{"formula": "rubidium copper vanadium sulfide RbCu2VS4", "sg": "#40", "case": "Cs at the Rb position, on 1 of 4 sublattice sites", "measured": "undoped RbCu2VS4 (Ama2): band gap 1.45 eV (optical measurement)", "xc": "HSE06", "calculated maximum gap around the Fermi energy [eV]": 2.192, "calculated ε(lowest unoccupied) − ε(highest occupied) [eV]": 2.192}
{"formula": "Na3GaF6", "sg": "R-3", "case": "Zn substituting for Ga, 1 in 4", "xc": "HSE06", "calculated maximum gap around the Fermi energy [eV]": 6.486, "calculated ε(lowest unoccupied) − ε(highest occupied) [eV]": 1.171, "total magnetization of the cell [μ_B]": 1, "highest spin moment of any atom [μ_B]": 0.272}
{"formula": "magnesium cadmium sulfide MgCd4S5", "sg": "#119", "case": "Se at the S position (site 2 of 3), on 1 of 15 sublattice sites", "xc": "HSE06", "calculated maximum gap around the Fermi energy [eV]": 2.383, "calculated ε(lowest unoccupied) − ε(highest occupied) [eV]": 2.383}
{"formula": "Mg3Cd3Se5Te", "sg": "#156", "case": "As at the Se position (site 5 of 5), on 1 of 20 sublattice sites", "xc": "HSE06", "calculated maximum gap around the Fermi energy [eV]": 1.179, "calculated ε(lowest unoccupied) − ε(highest occupied) [eV]": 0.000, "highest spin moment of any atom [μ_B]": 0.372}
{"formula": "MgS", "sg": "F-43m", "case": "neutral Li interstitial, 54-atom cell", "xc": "r2SCAN+D3(BJ)", "calculated maximum gap around the Fermi energy [eV]": 4.104, "calculated ε(lowest unoccupied) − ε(highest occupied) [eV]": 0.000}
{"formula": "Sr3VSi2O8", "sg": "#164", "case": "Sn at the Si position, on 1 of 6 sublattice sites", "xc": "DD-RSH-CAM", "calculated maximum gap around the Fermi energy [eV]": 4.625, "calculated ε(lowest unoccupied) − ε(highest occupied) [eV]": 4.625, "total magnetization of the cell [μ_B]": 9, "highest spin moment of any atom [μ_B]": 2.387}
{"formula": "wurtzite-stannite Cu2CdGeS4", "sg": "Pmn21", "case": "Hg substituting for Cd, 1 in 4", "measured": "undoped Cu2CdGeS4 (orthorhombic, Pmn21): band gap 2.05 eV", "xc": "PBEsol", "calculated maximum gap around the Fermi energy [eV]": 0.325, "calculated ε(lowest unoccupied) − ε(highest occupied) [eV]": 0.325}
{"formula": "scandium copper gallium oxide ScCu4Ga3O8", "sg": "#10", "case": "Cd at the Ga position (site 3 of 3), on 1 of 6 sublattice sites", "xc": "AM05", "calculated maximum gap around the Fermi energy [eV]": 1.191, "calculated ε(lowest unoccupied) − ε(highest occupied) [eV]": 0.000}
{"formula": "zinc dioxide", "sg": "#205", "case": "Mg at the Zn position, 25% Mg substitution", "measured": "ZnO2 (Pa-3): band gap 4.6 eV (nanostructure, optical absorption)", "xc": "optB86b-vdW", "calculated maximum gap around the Fermi energy [eV]": 2.670, "calculated ε(lowest unoccupied) − ε(highest occupied) [eV]": 2.670}
{"formula": "GaAl5As4Sb2", "sg": "#3", "case": "Se at the As position (site 3 of 3), 25% Se substitution", "xc": "PBEsol", "calculated maximum gap around the Fermi energy [eV]": 0.568, "calculated ε(lowest unoccupied) − ε(highest occupied) [eV]": 0.000}
{"formula": "chalcopyrite CuInS2", "sg": "I-42d", "case": "Bi substituting for Cu, 1 in 8", "measured": "undoped CuInS2 (chalcopyrite, I-42d): band gap 1.53 eV (300 K)", "xc": "HSE06", "calculated maximum gap around the Fermi energy [eV]": 0.851, "calculated ε(lowest unoccupied) − ε(highest occupied) [eV]": 0.851}
{"formula": "magnesium vanadium zirconium oxide MgV2ZrO6", "sg": "#146", "case": "neutral interstitial F, 40-atom host supercell", "xc": "vdW-DF-cx", "calculated maximum gap around the Fermi energy [eV]": 0.312, "calculated ε(lowest unoccupied) − ε(highest occupied) [eV]": 0.000}
{"formula": "Pb2OClI", "sg": "#12", "xc": "PBEsol", "calculated maximum gap around the Fermi energy [eV]": 1.739, "calculated ε(lowest unoccupied) − ε(highest occupied) [eV]": 1.739}
{"formula": "strontium oxyorthosilicate", "sg": "#130", "case": "Rb at the Sr position (6-fold site), on 1 of 12 sublattice sites", "xc": "r2SCAN+D4", "remark": "doubtful: the moment doesn't fit the electron count, so bands are partly filled on this k-mesh", "calculated maximum gap around the Fermi energy [eV]": 4.593, "calculated ε(lowest unoccupied) − ε(highest occupied) [eV]": 0.000}
{"formula": "Mg3CdZn3O7", "sg": "Cm", "xc": "HSE06", "calculated maximum gap around the Fermi energy [eV]": 2.858, "calculated ε(lowest unoccupied) − ε(highest occupied) [eV]": 2.858}
{"formula": "Cu2HgSiS4", "sg": "#31", "xc": "r2SCAN", "calculated maximum gap around the Fermi energy [eV]": 0.735, "calculated ε(lowest unoccupied) − ε(highest occupied) [eV]": 0.735}
{"formula": "Ga2AlB2As5", "sg": "#8", "case": "C at the B position (site 1 of 2), on 1 of 12 sublattice sites", "xc": "HSE06", "calculated maximum gap around the Fermi energy [eV]": 0.564, "calculated ε(lowest unoccupied) − ε(highest occupied) [eV]": 0.000}
{"formula": "Ga6P5As", "sg": "#3", "xc": "HSE06", "calculated maximum gap around the Fermi energy [eV]": 2.162, "calculated ε(lowest unoccupied) − ε(highest occupied) [eV]": 2.162}
{"formula": "potassium chromium disulfide", "sg": "#160", "case": "neutral K self-interstitial, 28-atom host supercell", "xc": "r2SCAN+rVV10", "calculated maximum gap around the Fermi energy [eV]": 1.685, "calculated ε(lowest unoccupied) − ε(highest occupied) [eV]": 0.000}
{"formula": "Sc3In2GaN6", "sg": "P-3m1", "case": "neutral O interstitial, 36-atom cell", "xc": "HSE06", "calculated maximum gap around the Fermi energy [eV]": 1.506, "calculated ε(lowest unoccupied) − ε(highest occupied) [eV]": 1.506}
{"formula": "defect stannite zinc selenogallate", "sg": "#121", "case": "Ge at the Ga position, on 1 of 10 sublattice sites", "measured": "undoped ZnGa2Se4 (defective stannite, I-42m): band gap 2.44 eV (single crystal, 0 K, temperature-dependent optical absorption)", "xc": "PBEsol", "remark": "doubtful: the moment doesn't fit the electron count, so bands are partly filled on this k-mesh", "calculated maximum gap around the Fermi energy [eV]": 0.648, "calculated ε(lowest unoccupied) − ε(highest occupied) [eV]": 0.000}
{"formula": "calcium chromium fluoride CaCrF6", "sg": "#148", "case": "neutral Ca vacancy, 32-atom host supercell", "xc": "LC-ωPBE", "remark": "doubtful", "calculated maximum gap around the Fermi energy [eV]": 3.455}
{"formula": "Mg5ZnO6", "sg": "P4/mmm", "case": "Ag substituting for Zn, 1 in 4", "xc": "r2SCAN", "remark": "doubtful: the moment doesn't fit the electron count, so bands are partly filled on this k-mesh", "calculated maximum gap around the Fermi energy [eV]": 2.017, "calculated ε(lowest unoccupied) − ε(highest occupied) [eV]": 0.000}
{"formula": "Na4MgGe2Se6", "sg": "#5", "measured": "band gap 2.53 eV", "xc": "PBE0", "calculated maximum gap around the Fermi energy [eV]": 3.562, "calculated ε(lowest unoccupied) − ε(highest occupied) [eV]": 3.562}
{"formula": "indium gallium sulfide InGaS2", "sg": "#186", "case": "neutral In antisite on the Ga site, 32-atom host supercell", "xc": "LDA", "calculated maximum gap around the Fermi energy [eV]": 0.804, "calculated ε(lowest unoccupied) − ε(highest occupied) [eV]": 0.804}
{"formula": "potassium indium double tungstate", "sg": "#164", "case": "neutral O vacancy (1-fold site), 36-atom host supercell", "xc": "PBEsol", "calculated maximum gap around the Fermi energy [eV]": 2.603, "calculated ε(lowest unoccupied) − ε(highest occupied) [eV]": 1.777}
{"formula": "indium aluminum nitride In3AlN4", "sg": "#6", "case": "neutral In vacancy (site 6 of 6), 32-atom host supercell", "xc": "MS-B86bl", "calculated maximum gap around the Fermi energy [eV]": 0.401, "calculated ε(lowest unoccupied) − ε(highest occupied) [eV]": 0.401}
{"formula": "magnesium mercury zinc telluride MgHgZn3Te5", "sg": "#8", "xc": "sX-LDA", "calculated maximum gap around the Fermi energy [eV]": 1.128, "calculated ε(lowest unoccupied) − ε(highest occupied) [eV]": 1.128}
{"formula": "wurtzite zinc monosulfide", "sg": "#186", "case": "Ca at the Zn position, on 1 of 18 sublattice sites", "measured": "undoped ZnS (2H, P63mc): band gap 3.91 eV (2 K, gap at Gamma)", "xc": "PBEsol", "calculated maximum gap around the Fermi energy [eV]": 2.135, "calculated ε(lowest unoccupied) − ε(highest occupied) [eV]": 2.135}
{"formula": "MgZn5SSe5", "sg": "#8", "case": "neutral Se vacancy (site 1 of 5), 36-atom host supercell", "xc": "HISS", "calculated maximum gap around the Fermi energy [eV]": 2.895, "calculated ε(lowest unoccupied) − ε(highest occupied) [eV]": 2.895}
{"formula": "cesium trifluoromethanolate", "sg": "#14", "case": "N at the O position, on 1 of 4 sublattice sites", "xc": "LDA", "remark": "doubtful", "calculated maximum gap around the Fermi energy [eV]": 3.594}
{"formula": "In4TeS3", "sg": "#6", "xc": "HISS", "remark": "doubtful: the k-points may have missed a band edge, or a crossing of bands", "calculated maximum gap around the Fermi energy [eV]": 2.120, "calculated ε(lowest unoccupied) − ε(highest occupied) [eV]": 2.120}